First-principles data

We ran HSE03 on alpha-MoTe2 and found that its calculated bandgap energy is 1.05 eV. In experiments on it, the band gap is 1.0 eV (2H, bulk, indirect).

We ran r²SCAN on K4SeTe in #166 and found that its ΔHf is -1.25 eV/atom.

When Li2AlGaI8 in #5 is calculated with GGA-PBEsol (remark: doubtful: it relaxed to a cell whose proportions differ from the given one's by over 8%), the harmonic mean of the directional hole effective masses is 1.256 m_e, the G_Hill is 3.40 GPa, the Young's modulus (Voigt–Reuss–Hill average) is 8.62 GPa, the ω_max(Γ) of the simulation cell is 338.2 cm^-1, the alloy formation enthalpy from the I-4 parent compounds LiGaI4 and LiAlI4 is 0.078 meV/atom and the VRH Poisson's ratio is 0.266.

When Ge3Si2C in #119 ((001) in-plane biaxial strain of -1%) is calculated with GFN1-xTB (tight binding), the V/N is 19.5 A^3/atom.

When Zr2O in #58 is calculated with r²SCAN, the a is 5.163 angstrom, the b-axis length is 5.739 angstrom, the lattice parameter c is 3.217 angstrom, the ρ_calc is 6.915 g/cm^3 and the mean distance to the closest neighbouring atom is 2.288 angstrom.

We ran B3LYP on HgCd3STe3 in #160 and found that its calculated minimum direct band gap is 0.881 eV.

When WPt5 in P-62m is calculated with GGA-PBEsol, the softest optical mode frequency at q = 0 (negative if unstable) is 80.18 cm^-1.

We ran r²SCAN on CdCo2P2 in I4/mmm (+0.75% biaxial strain in the (100) plane) and found that its V/N is 13.3 A^3/atom.

We ran rVV10 on HfTa2Pt2S10 in C2/m (+1.5% biaxial strain in the (100) plane) and found that its softest optical mode frequency at q = 0 (negative if unstable) is 41.80 cm^-1.

When In3GaSe3S in #160 (P = 1 GPa) is calculated with HSE06+D3(BJ), the softest optical mode frequency at q = 0 (negative if unstable) is 25.86 cm^-1.

We ran MACE-MPA-0+D3(BJ) (machine-learned potential) on BaPbO3 in #12 and found that its ΔHf is -1.85 eV/atom.

When NbAsP in C2/m is calculated with TPSS (remark: doubtful: it includes the strain energy of another functional's geometry), the ΔHf is -0.64 eV/atom.

When scheelite-type ZrSiO4 ((001) in-plane biaxial strain of +0.8%) is calculated with HSE (remark: without LO-TO splitting), the ω_max(Γ) is 881 cm^-1. As measured, unstrained ZrSiO4 (I41/a) has a highest zone-centre phonon of 887 cm⁻¹ (298 K, Raman).

When K2NiF4-type Ba2SnO4 is calculated with rigid-ion Morse (force field), the V/N is 16.4 A^3/atom. When it is measured, the volume is 16.17 Å³/atom (diffraction).

When GaAl2N3 in #44 is calculated with r²SCAN, the G_Hill is 125.5 GPa, the Young's modulus (Voigt–Reuss–Hill average) is 313.1 GPa, the VRH Poisson's ratio is 0.247, the Vickers hardness predicted by an empirical model is 18.95 GPa and the longitudinal wave velocity of the polycrystalline aggregate is 9.359 km s⁻¹.

When MgGeP2 in I-42d is calculated with r²SCAN, the calculated minimum direct band gap is 1.733 eV. In the lab, MgGeP2 (sphalerite, F-43m) shows a band gap of 2.0 eV.

When NaLi2Se9 in #44 is calculated with HSEsol, the V/N is 22.7 A^3/atom.

We ran r²SCAN on HgGe2ZnTe4 in C2/m (remark: without LO-TO splitting) and found that its ω_max(Γ) is 155 cm^-1.

We ran HSE on Ti3Nb3Al2C4 in #164 and found that its V/N is 12.9 A^3/atom.

When MgTiRu2 in P4/mmm is calculated with PET-OMat-S (machine-learned potential), the ΔHf is -0.31 eV/atom.

When HfIr2Ga in #139 ((001) in-plane biaxial strain of -2.4%) is calculated with r²SCAN, the a is 4.088 angstrom, the lattice parameter c is 7.292 angstrom, the ρ_calc is 17.24 g/cm^3, the mean distance to the closest neighbouring atom is 2.739 angstrom, the distance from hafnium to the closest atom in its first coordination shell is 2.739 angstrom and the longest center-to-vertex distance in the Hf coordination polyhedron is 2.890 angstrom.

We ran DFT-LDA on ZrPd2Ga in #225 (remark: without LO-TO splitting) and found that its ω_max(Γ) is 187 cm^-1.

We ran PBEsol+DMFT on MnAl5 in #38 and found that its calculated bandgap energy is 0.00 eV.

When Sr4As2ClBr in #10 ((100) in-plane biaxial strain of +2%) is calculated with PET-MAD-S 1.6 (machine-learned potential), the strain energy is 5.836 meV/atom and the mean in-plane normal stress in the tension-positive convention is 1.460 GPa.

When Cs2GeF2Cl4 in I4/mmm (+3% biaxial strain in the (001) plane) is calculated with r²SCAN, the a is 7.267 angstrom, the lattice parameter c is 10.05 angstrom, the ρ_calc is 3.244 g/cm^3, the mean distance to the closest neighbouring atom is 2.428 angstrom, the distance from germanium to the closest atom in its first coordination shell is 1.792 angstrom and the longest center-to-vertex distance in the Ge coordination polyhedron is 1.792 angstrom.

When CH2N4 in P1 is calculated with r²SCAN+D3(BJ) (remark: without LO-TO splitting), the ω_max(Γ) is 3292 cm^-1.

We ran r²SCAN on Sr3Ta2O8 in #166 (keeping the Ba3Ta2O8 lattice) and found that its softest optical mode frequency at q = 0 (negative if unstable) is -95.19 cm^-1, its average high-frequency dielectric constant is 3.190, its isotropically averaged refractive index n(λ → ∞) is 1.786 and its birefringence (ne − no) is 0.030.

When AgCo7 in #123 is calculated with GGA-PBEsol, the V/N is 11.2 A^3/atom.

When PdAgO2 in #53 is calculated with DFT-LDA, the N(E) within ~0.2 eV of EF is 0.543 states/eV per atom.

We ran GGA-PBEsol on Cd4ZnS4Te in I-4m2 (remark: without LO-TO splitting) and found that its ω_max(Γ) is 285 cm^-1.

When LuGdO4 in Cm is calculated with PBEsol+U, the calculated bandgap energy is 3.59 eV.

When Y6NbS12 in #148 is calculated with GGA-PBEsol, the compression modulus is 70 GPa.